When triclinic Sn<sub>3</sub>Mg<sub>4</sub>GeAs<sub>8</sub> in P1 (-1% uniaxial strain along [001]) is calculated with HSE, the unit-cell parameter a is 6.934 angstrom, the unit-cell parameter b is 7.307 angstrom, the c-axis length is 8.444 angstrom, the mass density is 4.368 g/cc, the average distance from each atom to its closest neighbor is 2.546 angstrom and the shortest Ge nearest-neighbour distance is 2.430 angstrom.
When orthorhombic In<sub>3</sub>B<sub>2</sub>SbAs<sub>4</sub> in Imm2 (-1.2% uniaxial strain along [100]) is calculated with r²SCAN, the unit-cell parameter a is 3.843 angstrom, the unit-cell parameter b is 3.990 angstrom, the c-axis length is 29.96 angstrom, the mass density is 5.694 g/cc, the average distance from each atom to its closest neighbor is 2.381 angstrom and the shortest In nearest-neighbour distance is 2.569 angstrom.
We ran r²SCAN on Ag5PdAl in P1 (at 8 GPa) and found that its unit-cell parameter a is 4.765 angstrom, its unit-cell parameter b is 4.894 angstrom, its c-axis length is 4.910 angstrom, its mass density is 10.23 g/cc, its average distance from each atom to its closest neighbor is 2.720 angstrom and its shortest Pd nearest-neighbour distance is 2.670 angstrom.
We ran r²SCAN on hexagonal ZrPo in P6<sub>3</sub>/mmc (+1.5% uniaxial strain along [1-100]) and found that its unit-cell parameter a is 3.873 angstrom, its c-axis length is 8.180 angstrom, its mass density is 9.477 g/cc, its average distance from each atom to its closest neighbor is 3.020 angstrom, its shortest Zr nearest-neighbour distance is 3.020 angstrom and its d<sub>max</sub> from Zr to its first coordination shell is 3.027 angstrom. Experiment gives unstrained ZrPo (NiAs type, P63/mmc) a = 4.031, c = 6.907 Å (298 K).
When tetragonal Nb<sub>2</sub>TiSi<sub>2</sub> in P4/mbm (-2.25% biaxial strain in the (001) plane) is calculated with r²SCAN, the unit-cell parameter a is 6.516 angstrom, the c-axis length is 3.550 angstrom, the mass density is 6.387 g/cc, the average distance from each atom to its closest neighbor is 2.477 angstrom, the shortest Nb nearest-neighbour distance is 2.557 angstrom and the d<sub>max</sub> from Nb to its first coordination shell is 2.658 angstrom.
We ran r²SCAN on CoGeO3 in R32 (no spin) and found that its unit-cell parameter a is 4.913 angstrom, its c-axis length is 13.38 angstrom, its mass density is 6.394 g/cc and its average distance from each atom to its closest neighbor is 1.924 angstrom.
We ran r²SCAN on orthorhombic Y<sub>4</sub>CaSrO<sub>8</sub> in Amm2 (+2.4% biaxial strain in the (001) plane) and found that its unit-cell parameter a is 11.27 angstrom, its unit-cell parameter b is 3.413 angstrom, its c-axis length is 10.89 angstrom, its mass density is 4.849 g/cc, its average distance from each atom to its closest neighbor is 2.284 angstrom and its shortest Ca nearest-neighbour distance is 2.319 angstrom.
When hexagonal AlPd<sub>2</sub>Y in P6<sub>3</sub>/mmc (+2% biaxial strain in the (0001) plane) is calculated with r²SCAN, the unit-cell parameter a is 4.436 angstrom, the c-axis length is 8.965 angstrom, the mass density is 7.146 g/cc, the average distance from each atom to its closest neighbor is 2.719 angstrom, the shortest Pd nearest-neighbour distance is 2.651 angstrom and the d<sub>max</sub> from Pd to its first coordination shell is 3.117 angstrom. Measurements on unstrained AlPd2Y (P63/mmc) find a = 4.339, c = 9.105 Å (single crystal, single-crystal X-ray diffraction).
We ran GGA-PBEsol on hexagonal GaAgU in P6<sub>3</sub>/mmc and found that its unit-cell parameter a is 4.804 angstrom, its c-axis length is 5.613 angstrom, its mass density is 12.30 g/cc and its average distance from each atom to its closest neighbor is 2.785 angstrom.
We ran r²SCAN on orthorhombic PdPt<sub>3</sub>Fe<sub>4</sub> in Pmmm and found that its unit-cell parameter a is 3.719 angstrom, its unit-cell parameter b is 3.860 angstrom, its c-axis length is 7.717 angstrom, its mass density is 13.72 g/cc and its average distance from each atom to its closest neighbor is 2.674 angstrom.
When tetragonal Nb<sub>5</sub>Te<sub>4</sub> in I4/m (+1% biaxial strain in the (001) plane) is calculated with r²SCAN, the unit-cell parameter a is 10.48 angstrom, the c-axis length is 3.670 angstrom, the mass density is 8.040 g/cc, the average distance from each atom to its closest neighbor is 2.818 angstrom, the shortest Nb nearest-neighbour distance is 2.800 angstrom and the d<sub>max</sub> from Nb to its first coordination shell is 3.041 angstrom. As measured, unstrained Nb5Te4 (Ti5Te4 type, I4/m) has a = 10.231, c = 3.719 Å.
We ran GGA-PBEsol on trigonal Al<sub>4</sub>Fe<sub>3</sub>Mn<sub>2</sub> in P-3m1 (at 8 GPa) and found that its unit-cell parameter a is 4.016 angstrom, its c-axis length is 7.307 angstrom, its mass density is 6.270 g/cc, its average distance from each atom to its closest neighbor is 2.360 angstrom, its shortest Al nearest-neighbour distance is 2.382 angstrom and its d<sub>max</sub> from Al to its first coordination shell is 2.844 angstrom.
When rhombohedral FeRuMg<sub>2</sub>O<sub>6</sub> in R3 (R3 order with 100% unlike pairs) is calculated with r²SCAN (remark: doubtful: the run may have ended in a false, metastable or unconverged electronic or spin state), the unit-cell parameter a is 5.026 angstrom, the c-axis length is 13.46 angstrom, the mass density is 5.102 g/cc and the average distance from each atom to its closest neighbor is 1.932 angstrom.
When monoclinic AlSc<sub>3</sub>N<sub>4</sub> in P2/m (-0.75% biaxial strain in the (100) plane) is calculated with r²SCAN, the unit-cell parameter a is 5.437 angstrom, the unit-cell parameter b is 3.093 angstrom, the c-axis length is 10.26 angstrom, the mass density is 4.255 g/cc, the average distance from each atom to its closest neighbor is 2.158 angstrom and the shortest N nearest-neighbour distance is 2.095 angstrom.
When monoclinic Al<sub>8</sub>Ga<sub>2</sub>P<sub>4</sub>Sb<sub>5</sub>As in C2 (+1% biaxial strain in the (001) plane) is calculated with HSE, the unit-cell parameter a is 5.884 angstrom, the unit-cell parameter b is 29.52 angstrom, the c-axis length is 5.773 angstrom, the mass density is 3.851 g/cc, the average distance from each atom to its closest neighbor is 2.489 angstrom and the shortest Ga nearest-neighbour distance is 2.447 angstrom.
When In4Ga2N3As3 in P3m1 (+0.75% biaxial strain in the (0001) plane) is calculated with r²SCAN, the unit-cell parameter a is 3.822 angstrom, the c-axis length is 19.08 angstrom, the mass density is 5.954 g/cc, the average distance from each atom to its closest neighbor is 2.266 angstrom, the shortest As nearest-neighbour distance is 2.384 angstrom and the d<sub>max</sub> from As to its first coordination shell is 2.669 angstrom.
We ran r²SCAN on trigonal Ti<sub>2</sub>NbSi<sub>2</sub>C<sub>5</sub> in P3m1 and found that its unit-cell parameter a is 3.238 angstrom, its c-axis length is 13.47 angstrom, its mass density is 4.139 g/cc and its average distance from each atom to its closest neighbor is 1.952 angstrom.
We ran HSE on monoclinic GaAl<sub>3</sub>BP<sub>5</sub> in Cm (+1% uniaxial strain along [001]) and found that its unit-cell parameter a is 19.44 angstrom, its unit-cell parameter b is 3.697 angstrom, its c-axis length is 5.361 angstrom, its mass density is 2.837 g/cc, its average distance from each atom to its closest neighbor is 2.214 angstrom and its shortest B nearest-neighbour distance is 1.988 angstrom.
We ran GGA-PBEsol on tetragonal CrCu<sub>2</sub>GeSe<sub>4</sub> in I-42m (+1.5% biaxial strain in the (001) plane) and found that its unit-cell parameter a is 5.734 angstrom, its c-axis length is 10.59 angstrom, its mass density is 5.412 g/cc, its average distance from each atom to its closest neighbor is 2.407 angstrom, its shortest Se nearest-neighbour distance is 2.391 angstrom and its d<sub>max</sub> from Se to its first coordination shell is 2.476 angstrom.
We ran r²SCAN on monoclinic ditantalum pentoxide in C2/m (+2.4% uniaxial strain along [100]) and found that its unit-cell parameter a is 8.632 angstrom, its unit-cell parameter b is 6.714 angstrom, its c-axis length is 5.768 angstrom, its mass density is 5.855 g/cc, its average distance from each atom to its closest neighbor is 1.877 angstrom and its shortest Ta nearest-neighbour distance is 1.856 angstrom. When unstrained Ta2O5 (phase not stated) is measured, the density is 8.2 g/cm³ (printed as specific gravity).
We ran r²SCAN on orthorhombic MoReNb<sub>4</sub> in Cmmm and found that its unit-cell parameter a is 4.552 angstrom, its unit-cell parameter b is 9.798 angstrom, its c-axis length is 4.553 angstrom, its mass density is 10.69 g/cc, its average distance from each atom to its closest neighbor is 2.766 angstrom and its shortest Mo nearest-neighbour distance is 2.765 angstrom.
We ran r2SCAN+D3(BJ) on hexagonal Ta<sub>2</sub>WS<sub>4</sub>Se<sub>2</sub> in P-6m2 and found that its unit-cell parameter a is 3.314 angstrom, its c-axis length is 19.21 angstrom, its mass density is 7.559 g/cc, its average distance from each atom to its closest neighbor is 2.487 angstrom, its shortest Ta nearest-neighbour distance is 2.462 angstrom and its d<sub>max</sub> from Ta to its first coordination shell is 2.467 angstrom.
We ran HSE on Cd5Hg2Se7 in R3m and found that its unit-cell parameter a is 4.353 angstrom, its c-axis length is 74.60 angstrom, its mass density is 6.168 g/cc and its average distance from each atom to its closest neighbor is 2.664 angstrom.
When Pb2CaNAs in P4/mmm is calculated with r²SCAN, the unit-cell parameter a is 4.986 angstrom, the c-axis length is 4.729 angstrom, the mass density is 7.677 g/cc and the average distance from each atom to its closest neighbor is 2.630 angstrom.
We ran r²SCAN on monoclinic Zn<sub>10</sub>Au<sub>3</sub>AgMg<sub>2</sub> in Cm and found that its unit-cell parameter a is 10.40 angstrom, its unit-cell parameter b is 8.599 angstrom, its c-axis length is 5.952 angstrom, its mass density is 9.105 g/cc, its average distance from each atom to its closest neighbor is 2.639 angstrom and its conventional-cell β is 106.2 degrees.
We ran GGA-PBEsol on tetragonal PdMn in P4/mmm (remark: not the ground state; doubtful) and found that its unit-cell parameter a is 2.902 angstrom, its c-axis length is 3.424 angstrom and its d<sub>max</sub> from Mn to its first coordination shell is 2.902 angstrom. Measurements on it find a = 2.877, c = 3.585 Å (diffraction).
We ran r²SCAN on trigonal Mo<sub>5</sub>WN<sub>3</sub> in P3m1 (+1% biaxial strain in the (0001) plane) and found that its unit-cell parameter a is 2.908 angstrom, its c-axis length is 14.89 angstrom, its mass density is 10.75 g/cc, its average distance from each atom to its closest neighbor is 2.152 angstrom, its shortest N nearest-neighbour distance is 2.147 angstrom and its d<sub>max</sub> from N to its first coordination shell is 2.170 angstrom.
We ran r²SCAN on trigonal Ga<sub>4</sub>In<sub>3</sub>BSb<sub>8</sub> in P3m1 (+1.2% uniaxial strain along [11-20]) and found that its unit-cell parameter a is 4.359 angstrom, its c-axis length is 28.98 angstrom, its mass density is 5.556 g/cc, its average distance from each atom to its closest neighbor is 2.639 angstrom, its shortest Sb nearest-neighbour distance is 2.320 angstrom and its d<sub>max</sub> from Sb to its first coordination shell is 2.831 angstrom.
When rhombohedral SnAu<sub>2</sub>Sb<sub>2</sub> in R-3m (-3% biaxial strain in the (0001) plane) is calculated with r²SCAN, the unit-cell parameter a is 4.021 angstrom, the c-axis length is 25.57 angstrom, the mass density is 10.52 g/cc, the average distance from each atom to its closest neighbor is 2.846 angstrom, the shortest Sb nearest-neighbour distance is 2.848 angstrom and the d<sub>max</sub> from Sb to its first coordination shell is 3.021 angstrom.
When rhombohedral Zr<sub>3</sub>HfY<sub>4</sub>O<sub>14</sub> in R-3m (-1.5% biaxial strain in the (0001) plane) is calculated with r²SCAN, the unit-cell parameter a is 7.297 angstrom, the c-axis length is 18.38 angstrom, the mass density is 6.063 g/cc, the average distance from each atom to its closest neighbor is 2.111 angstrom, the shortest O nearest-neighbour distance is 2.051 angstrom and the d<sub>max</sub> from O to its first coordination shell is 2.290 angstrom.
When kyanite (Al2SiO5) in P-1 (-2.4% biaxial strain in the (100) plane) is calculated with r²SCAN, the unit-cell parameter a is 5.626 angstrom, the unit-cell parameter b is 6.952 angstrom, the c-axis length is 7.662 angstrom, the mass density is 3.804 g/cc, the average distance from each atom to its closest neighbor is 1.701 angstrom and the shortest Al nearest-neighbour distance is 1.791 angstrom. When Al2SiO5 (P-1) is measured, a = 7.126, b = 7.852, c = 5.572 Å (single crystal, single-crystal X-ray diffraction, on the paper's own axes). When unstrained Al2SiO5 (kyanite, P-1) is measured, the density is 3.62 g/cm³ (specific gravity).
We ran r²SCAN on hexagonal MgSiB<sub>4</sub> in P6/mmm and found that its unit-cell parameter a is 3.022 angstrom, its c-axis length is 6.757 angstrom, its mass density is 2.972 g/cc and its average distance from each atom to its closest neighbor is 1.973 angstrom.